Computed values

When PtY6Cl10 (space group #2) is calculated with r2SCAN+rVV10, the theoretical density is 3.87 g/cm³, the decomposition energy (negative if stable) is 9 meV per atom and the atomization energy per atom is 4.95 eV/atom.

We ran r2SCAN+rVV10 on Hf5Pt2Cu3In3Sn2 (space group R3m) and found that its atomic volume is 20.1 Å³/atom.

We ran r²SCAN on AlGa16Os6Sc6 (space group #225) and found that its K_0 is 124 GPa.

We ran r2SCAN+rVV10 on NbOBr3 (niobium oxide tribromide) (space group #113) and found that its theoretical density is 4.45 g/cm³, its decomposition energy (negative if stable) is -14 meV per atom and its atomization energy per atom is 4.38 eV/atom.

When a (10-13) slab of LiFeO2 (lithium iron dioxide) (space group #186) is calculated with r²SCAN (remark: perhaps lowered by a distortion), the γ_surf is 1.10 J m-2.

When AgTe5 (space group #63) is calculated with r2SCAN+D4, the ΔE_f is 0.01 eV/atom.

When CsLiAl4Sb2Te4 (space group I-4m2) is calculated with optB86b-vdW, the net magnetic moment μ is 0.00 μ_B/atom.

When NbCo5Te4 (space group #8) is calculated with r²SCAN, the theoretical density is 7.89 g/cm³ and the atomization energy per atom is 3.93 eV/atom.

We ran r²SCAN on InPdSb (space group #39) and found that its theoretical density is 8.70 g/cm³, its decomposition energy (negative if stable) is 53 meV per atom, its atomization energy per atom is 3.40 eV/atom and its Fermi-level density of states is 0.34 per eV per atom.

We ran r2SCANh on Lu4Ta12O35S (space group P1) and found that its atomic volume is 12.3 Å³/atom.

When IrSbTe (space group #31) is calculated with r2SCAN+rVV10, the theoretical density is 10.64 g/cm³, the decomposition energy (negative if stable) is 14 meV per atom and the atomization energy per atom is 4.77 eV/atom. Measurements on IrSbTe (pyrite type, P213) find a density of 11.2 g/cm³ (298 K, ordered, X-ray density).

When the TiRaO3 (12-32) surface (space group #160) is calculated with r2SCAN+rVV10, the γ_surf is 1.14 J m-2.

When chalcostibite copper antimony disulphide (space group #62) is calculated with rev-vdW-DF2, the computed E_g^dir is 0.89 eV. When CuSbS2 (Pnma) is measured, the smallest direct gap is 1.45 eV (powder, diffuse reflectance).

We ran HSE06 on BiBa4LiTe3 (space group #59) and found that its computed bandgap energy is 1.63 eV.

When Cu2W4O11Te2 (space group I4/mmm) is calculated with r²SCAN, the theoretical density is 7.08 g/cm³, the decomposition energy (negative if stable) is 47 meV per atom, the atomization energy per atom is 5.76 eV/atom and the Fermi-level density of states is 0.20 per eV per atom.

When Cr2CuKO4 (space group #164) is calculated with r2SCAN+U, the ΔE_f is -1.94 eV/atom.

When GaCu7Ni4 (space group #173) is calculated with r²SCAN, the atomic volume is 11.2 Å³/atom.

We ran r²SCAN on Cu2Sr3O6 (space group #139) (remark: with most of the surface rearranged) and found that its degree of elongation of the equilibrium particle shape is 1, its flatness of the Wulff polyhedron is 1.27, its weighted surface energy of the Wulff shape is 0.78 J m-2, its energy of formation of a 5 nm nanocrystal is -1.894 eV/atom and its sphericity Ψ of the equilibrium particle shape is 0.90.

When SeO2 (selenious anhydride) (space group #40) is calculated with r2SCAN+rVV10, the G-modulus is 17 GPa and the elastic modulus (E) is 43 GPa.

We ran r²SCAN on KSrPO4 (potassium strontium orthophosphate) (space group #62) and found that its G-modulus is 33 GPa and its elastic modulus (E) is 86 GPa.

When Gd4TiO4Se4 (space group C2/m) is calculated with r²SCAN, the G-modulus is 42 GPa and the elastic modulus (E) is 108 GPa.

We ran r²SCAN on RaNbO3 (space group Pm-3m) and found that its theoretical density is 8.56 g/cm³, its decomposition energy (negative if stable) is -14 meV per atom, its atomization energy per atom is 6.30 eV/atom and its Fermi-level density of states is 0.26 per eV per atom.

When the OsMoB2 (013) surface (space group #44) is calculated with PBEsol, the γ_surf is 3.37 J m-2.

When MnFe3SiSe2Cl2 (space group P3m1) is calculated with r²SCAN (remark: the magnetic order is undecided), the net magnetic moment μ is 1.32 μ_B/atom.